Simulation summary

CaSnO3 (R-3), -3% uniaxial strain along [11-20] by rigid-ion Morse (force field) => volume per atom 13.2 Å^3/atom; vs lab value: unstrained CaSnO3 (R-3): volume 13.29 Å³/atom (diffraction)
FeNi3Al4 (P4/mmm), -1.2% (100) biaxial strain by r2SCAN => volume per atom 11.6 Å^3/atom
Na2PbI4 (Cmmm) by PBEsol => volume per atom 37.7 Å^3/atom
ordered Mg0.2Cd0.2Hg0.6S (R3m) by r2SCAN => volume per atom 25.2 Å^3/atom
SrLu2S4 (Fd-3m) by MACE-MPA-0 (machine-learned potential) => volume per atom 27.3 Å^3/atom
Mn2CoZn (P4mm), +1.5% (100) biaxial strain by PET-OMat-S (machine-learned potential) => volume per atom 12.1 Å^3/atom
HfZrN2O (I4mm) by PBEsol => volume per atom 17.3 Å^3/atom
BaBi2O4 (C2/m) by rVV10 => volume per atom 19.7 Å^3/atom
ordered In0.25Ga0.25Al0.5N (C2/m) by AM05 => volume per atom 9.7 Å^3/atom
MgNiZn (Imma) by optB86b-vdW => volume per atom 14.3 Å^3/atom
InSn3 (I4/mmm) by HSE06 => volume per atom 27.1 Å^3/atom
ordered CaAuP0.5Sb0.5 (P3m1) by HSEsol+SOC => volume per atom 22.5 Å^3/atom
ordered Ga0.5Al0.5As0.75Sb0.25 (R3m) by PET-OMAD-S (machine-learned potential) => volume per atom 24.2 Å^3/atom
Si3C2 (Cm), -1.6% (001) biaxial strain by r2SCAN => volume per atom 11.7 Å^3/atom
ScAl2B2N5 (Imm2) by PET-OMat-S (machine-learned potential) => volume per atom 9.2 Å^3/atom
pyrite-type GeN2 (Pa-3), +1.5% biaxial strain in the (001) plane by PBEsol => volume per atom 8.8 Å^3/atom